First-principles data

[DFT-PBEsol] ordered In₀.₂Ga₀.₈N [Imm2, No. 44], P atom occupying a N lattice site (next to 2 Ga and 2 In), site fraction 1/15: calculated largest Eg near the Fermi energy = 0.395 eV, calculated energy gap between occupied and unoccupied states = 0.395 eV; vs experiment: In0.2Ga0.8N (alloy, P63mc): band gap = 2.58 eV (film, 51 nm, band-edge photoluminescence peak)